First-principles data

Compound & Symmetry & System & Functional & Volume [Å³ per atom] & expt. \\
\hline
3R-gallium monoselenide & - & +1.6% uniaxial deformation along [1$\bar{1}$00] & DFT-LDA & 24.2 & unstrained GaSe (P63/mmc): volume 24.13 Å³/atom (diffraction) \\
AuBe5-type UNi$_5$ & - & +3% isotropic strain within the (111) plane & PET-OMat-S (machine-learned potential) & 13.3 & - \\
MoPt2 & Immm & +1% biaxial strain in the (010) plane & SevenNet-l3i5 (machine-learned potential) & 15.6 & unstrained MoPt2 (Immm): volume 15.06 Å³/atom (diffraction) \\
Au4Ag2Cd3 & C2/m & -0.8% biaxial strain in the (010) plane & GGA-PBEsol & 17.9 & - \\
monoclinic Sc$_2$Bi$_4$O$_9$ & C2/m, no. 12 & - & MACE-MPA-0 (machine-learned potential) & 16.8 & - \\
tetragonal LaPd$_2$Al$_2$ & P4/nmm, no. 129 & - & optB88-vdW & 19.9 & - \\
hcp nickel & P6$_3$/mmc, no. 194 & -2% isotropic strain within the (10$\bar{1}$0) plane & MACE-MPA-0 (machine-learned potential) & 10.7 & unstrained Ni (Fm-3m): volume 10.94 Å³/atom (diffraction) \\
monoclinic Ba$_2$PbWO$_6$ & C2/m, no. 12 & - & GGA-PBEsol & 15.9 & - \\
rhombohedral HfNb$_2$WC$_3$ & R3m, no. 160 & pressurized to 6 GPa & SOGGA11 & 12.3 & - \\
TaNbS4 & Pc & - & rev-vdW-DF2 & 19.2 & - \\
GeO2 & Ama2 & - & r2SCAN meta-GGA & 16.3 & GeO2 (P42/mnm): volume 9.21 Å³/atom (diffraction) \\
tetragonal Cu$_5$Zn$_4$Al & P4/mmm, no. 123 & - & GGA-PBEsol & 12.4 & - \\
monoclinic Rh$_3$ReAs$_4$ & Pm, no. 6 & - & GGA-PBEsol & 15.4 & - \\
Sc2SeTe2 & R-3m & +1.6% biaxial strain in the (0001) plane & r2SCAN+rVV10 & 28.1 & - \\
tetragonal UIrGa$_5$ & P4/mmm, no. 123 & - & SevenNet-l3i5 (machine-learned potential) & 18.2 & volume 17.96 Å³/atom (diffraction) \\
tetragonal Rh$_5$Pt$_4$ & I4/mmm, no. 139 & +1.5% uniaxial deformation along [110] & r2SCAN meta-GGA & 14.5 & - \\
Sn2Ge2SSe3 & I4/mmm & at 1 GPa & r2SCAN meta-GGA & 23.7 & - \\
rhombohedral WNb$_2$Mo$_4$ & R3m, no. 160 & - & HSE06 hybrid DFT & 16.6 & - \\
orthorhombic Rh$_5$Al$_3$ & Cmmm, no. 65 & - & GGA-PBEsol & 13.4 & - \\
Ni2Pd4Cu3In3 & P3m1 & at 6 GPa & r2SCAN meta-GGA & 14.2 & - \\
monoclinic C$_4$HN$_5$ & P2$_1$/c, no. 14 & pressurized to 4 GPa & rVV10 & 10.5 & C4HN5 (P21/c) at ambient pressure: volume 12.52 Å³/atom (110 K, diffraction) \\
monoclinic ordered Mg$_{0.25}$Cd$_{0.75}$Se & P2$_1$/m, no. 11 & - & r2SCAN meta-GGA & 22.4 & - \\
tetragonal Ru$_2$Cu$_3$PtAl$_6$ & P4/mmm, no. 123 & - & GGA-PBEsol & 13.3 & - \\
orthorhombic ordered Zn$_{0.75}$Hg$_{0.25}$Se & Fmm2, no. 42 & ordered variant in Amm2 & r2SCAN meta-GGA & 24.3 & - \\